Computed values

MoCl4 (Cmmm) / r2SCAN+rVV10 / formation energy: -1.13 eV/atom; vs measured: MoCl4 (phase not stated): formation enthalpy = -476.7 kJ/mol (298 K)
Cs3Ba2As2I (C2/c) / DFT (PBE) / formation energy: -0.91 eV/atom
ReB2-type MnB₂ (P6₃/mmc) / r2SCAN meta-GGA / formation energy: -0.23 eV/atom; vs measured: MnB2 (P6/mmm): formation enthalpy = -63.4 kJ/mol (at 298 K, by high-temperature solution calorimetry)
ZnWTe2Cl2 (P3m1) / r2SCAN+D4 / formation energy: -0.73 eV/atom
BiLa₂I₅ (C2/m) / r2SCAN+D4 / formation energy: -1.57 eV/atom
Ag₂SiF₆ (Fm-3m) / HSE06 hybrid DFT / formation energy: -2.38 eV/atom
CuLa₂SbS₅ (Ima2) / DFT (PBE) / formation energy: -1.33 eV/atom
ZnBaO₂ (P3₁21) / DFT (PBE) / formation energy: -2.03 eV/atom
TaNF (I4/m) / r2SCAN meta-GGA / formation energy: -1.97 eV/atom
GaGe₂Br₇ (P-1) / r2SCAN+D4 / formation energy: -0.72 eV/atom
HfRb₂F₆ (P-3m1) / DFT (PBE) / formation energy: -3.42 eV/atom
NaB₂F₇ (P2₁), NSP calculation / DFT (PBE) / formation energy: -2.89 eV/atom
NiNpB₄ (Cmmm) / r2SCAN meta-GGA / formation energy: -0.50 eV/atom
CdPd₂As (Cmcm) / r2SCAN meta-GGA / formation energy: -0.34 eV/atom
MoCeCaO₆ (P-1) / r2SCAN+U / formation energy: -2.95 eV/atom
Ag3FeCl6 (P21/c) / r2SCAN+rVV10 / formation energy: -0.86 eV/atom
MnSrNa₃O₅ (P1) / r2SCAN meta-GGA / formation energy: -1.98 eV/atom
LiIr2Hg3In6 (P6/mmm) / r2SCAN meta-GGA / formation energy: -0.08 eV/atom
TlHgSi₅As₃ (R3m) / r2SCAN+rVV10 / formation energy: 0.04 eV/atom
Co₂Si₂O₇ (P-31m) / r2SCAN meta-GGA / formation energy: -2.15 eV/atom
Cs2PdO2 (C2/m), no spin / r2SCAN+rVV10 / formation energy: -1.09 eV/atom
SrMnCmO₄ (I4mm) / r2SCAN meta-GGA / formation energy: -2.91 eV/atom
Fe₅Co₄Ge₃O₁₆ (Pm) / r2SCAN+U / formation energy: -1.63 eV/atom
Mo5O14Cl2 (Pc) / r2SCAN+rVV10 / formation energy: -1.98 eV/atom